Calculated properties

With LAK, we obtain for ordered Si0.5Sn0.5 (space group R-3m) a N(E) within ~0.2 eV of EF of 0.153 states/eV per atom and a mean magnitude of the group velocity on the Fermi surface of 4.416 10⁵ m/s.
Calculations on Cd3Be3Se4Te2 (space group P3m1) with r²SCAN+SOC yield a volume of 25 Å³ per atom.
With HSE06 hybrid DFT, we obtain for InGaAl2P2Sb2 (space group P2) (+2.4% isotropic strain within the (001) plane) an a of 6.030 Å, a lattice parameter b of 6.077 Å, a lattice parameter c of 5.774 Å, a ρ of 4.269 g cm⁻³, a mean nearest-neighbor separation of 2.519 Å and a shortest In–X distance (X in the first shell) of 2.599 Å.
With HSE06+D3, we obtain for S (space group P3221) (+1.5% uniaxial strain along [0001]) a volume of 27 Å³ per atom. Measurements on unstrained S (Fddd) find a volume of 26.15 Å³/atom (293 K, diffraction).
Calculations on Al2InB2As5 (space group Cm) with r²SCAN+rVV10 yield a volume of 20 Å³ per atom.
Calculations on CaAgSeBr (space group R-3m) with HSE06+D3 (remark: without LO-TO splitting) yield a highest phonon wavenumber at q = 0 (without LO–TO splitting) of 243 cm^-1.
Calculations on BaMg2Sb2 (space group P-3m1) with TPSSh (remark: doubtful: it includes the strain energy of another functional's geometry) yield an energy per atom referenced to the I4/mmm structure of -30.06 meV/atom.
With GGA-PBEsol, we obtain for Sr2AuAl (space group R3m) a calculated E_gap of 0.0 eV.
With DFT-LDA, we obtain for Sc2GeSe4 (space group R-3m) a volume of 24 Å³ per atom.
Calculations on Sr2CuO2Cl (space group R-3m) with GGA-PBEsol yield a calculated direct gap Eg,dir of 2.574 eV.
Calculations on MoWAl (space group Fmm2) with MACE-MPA-0 (machine-learned potential) yield a G_VRH of 76.47 GPa, an aggregate Young's modulus Y (VRH) of 204.7 GPa, a polycrystalline Poisson's ratio ν (Hill average) of 0.338, a polycrystalline longitudinal sound velocity of 5.330 km s⁻¹, a polycrystalline transverse sound velocity of 2.634 km s⁻¹ and a Debye temperature from elastic constants of 353.8 K.
Calculations on ZnBr3 (space group C2) with HSE06 hybrid DFT yield a calculated direct gap Eg,dir of 3.698 eV, a reciprocal of the direction-averaged inverse hole effective mass of 2.726 m_0, a G_VRH of 3.28 GPa, an aggregate Young's modulus Y (VRH) of 7.77 GPa, a polycrystalline Poisson's ratio ν (Hill average) of 0.184 and a polycrystalline longitudinal sound velocity of 1.569 km s⁻¹.